Calculated properties

formula	symmetry	case	experiment	theory	result
In3AlP4	R3m	under +2.25% shear between [11-20] and [0001]	In3AlP4 (alloy, P63mc): band gap = 2.05 eV (nanostructure, 300 K, cathodoluminescence)	HSE06	computed smallest direct gap 1.885 eV
NaTlSe2	R-3m	on the lattice of NaTlS2	-	HSE06	computed smallest direct gap 0.981 eV
Ga2Al4P5As	P3m1	-	-	DD-RSH-CAM	computed smallest direct gap 2.745 eV
Sc4In3N7	R3m	-	-	HSE12s	computed smallest direct gap 2.622 eV; reciprocal of the direction-averaged inverse hole effective mass 0.414 m_0